In experiments on unstrained PbFe0.5Nb0.5O3 (alloy, rhombohedral perovskite, R3), the ordered moment is 2.55 μB (polycrystal, for Fe, 4.2 K, neutron diffraction). According to r2SCAN meta-GGA, Pb2FeNbO6 [Fm-3m] (+1.6% uniaxial strain along [110]) (remark: not the ground state) has a largest local spin magnetic moment μ_spin of 4.137 Bohr magnetons, an E_strained − E_unstrained of 2.036 meV per atom and a uniaxial stress (+ tensile, − compressive) of 3.344 GPa.
At the r2SCAN meta-GGA level, tetragonal MnIrFe4Si2 [#115] shows a magnetization M of 1.51 μ_B/atom.
According to PET-OMat-S (machine-learned potential), tetragonal Ag4Mg2Sr [#139] has a C44 of 16.94 GPa, a Poisson's ratio (Hill) of 0.328, a longitudinal sound speed in the polycrystalline material of 3.616 km/s, a v_t (polycrystal) of 1.831 km/s and a Debye temperature from elastic constants of 218.4 K.
At the r2SCAN meta-GGA level, orthorhombic Al3Ni3RuTi [#38] shows a d_max from Ti to its first coordination shell of 2.962 Å.
At the PET-OMAD-S (machine-learned potential) level, trigonal Co2ZrSb2 [#164] (at 6 GPa) shows an average volume per atom of 17.1 Å³ per atom.
At the SevenNet-0 (machine-learned potential) level, Fe3NiSi4 [R3] shows an average volume per atom of 11.1 Å³ per atom.
At the BEEF-vdW level, trigonal ordered Mg0.5Zn0.5Se0.75Te0.25 [#156] shows an electron band mass of 0.13 mₑ.
At the r2SCAN meta-GGA level, rhombohedral GaAu2RuSc4 [#166] shows a C33 of 193.2 GPa, a C44 of 35.32 GPa, a Poisson's ratio (Hill) of 0.346, a longitudinal sound speed in the polycrystalline material of 4.470 km/s, a v_t (polycrystal) of 2.167 km/s and a Debye temperature from elastic constants of 274.3 K.
According to mBEEF, tetragonal AlAuSc2 [#123] has a formation energy per atom of -0.71 eV atom⁻¹.
At the r²SCAN+SOC level, Ca5Pb4Al [P4/mmm] shows a DOS near E_F (about ±0.2 eV) of 0.370 states/eV per atom.
At the GGA-PBEsol level, trigonal Sn2TiY3N2 [#156] shows a formation energy per atom of -1.22 eV atom⁻¹.
At the optPBE-vdW level, TaMoAsSb [Imm2] shows a formation energy per atom of 0.01 eV atom⁻¹.
According to optB88-vdW, orthorhombic AlCuF5 [#71] has a magnetization M of 0.14 μ_B/atom.
According to TASK, monoclinic Hg6PbZnS8 [#6] has a calculated VBM–CBM gap of 0.96 eV.
At the GGA-PBEsol level, orthorhombic Rb2KCs3O6 [#44] shows an average volume per atom of 23.3 Å³ per atom.
At the MACE-MPA-0 (machine-learned potential) level, monoclinic CrMg3N4 [#12] (remark: without LO-TO splitting) shows a highest-frequency Γ mode without LO–TO splitting of 772 cm^-1.
At the HSEsol level, AlB2-type ZrB2 (-3% uniaxial strain along [1-100]) shows a DOS near E_F (about ±0.2 eV) of 0.077 states/eV per atom, an E_strained − E_unstrained of 17.86 meV per atom and a uniaxial stress (+ tensile, − compressive) of -19.36 GPa.
At the rev-vdW-DF2 level, monoclinic Re2HfS3Se2Te [#8] (-1.6% biaxial strain in the (001) plane) shows an average volume per atom of 20.0 Å³ per atom.
According to r2SCAN meta-GGA, stannite ZnCu2SiTe4 (+2.4% biaxial strain in the (001) plane) has an E_strained − E_unstrained of 6.708 meV per atom and an average in-plane stress (σ_xx + σ_yy)/2 (tensile > 0) of 1.632 GPa.
At the rev-vdW-DF2 level, trigonal ordered In0.625Ga0.375Te0.5Se0.5 [#156] (-1.5% biaxial strain in the (0001) plane) shows an average volume per atom of 30.4 Å³ per atom.
At the HSE06 hybrid DFT level, CeIn2 [Cmmm] shows a calculated VBM–CBM gap of 0.00 eV.
At the SG4 level, CaLaN [P4/nmm] shows a wavenumber of the lowest-lying optical phonon at the Brillouin zone centre (negative if imaginary) of 49.47 cm^-1.
At the SevenNet-l3i5 (machine-learned potential) level, monoclinic Cu2Mn [#11] (remark: doubtful: it relaxed to a cell whose proportions differ from the given one's by over 8%) shows a formation energy per atom of 0.09 eV atom⁻¹.
Experiment gives unstrained CuAlTe2 (I-42d) a band gap of 2.06 eV. At the HSE12s level, CuAlTe2 [I-42d] (-0.8% uniaxial strain along [100]) shows a calculated VBM–CBM gap of 2.36 eV.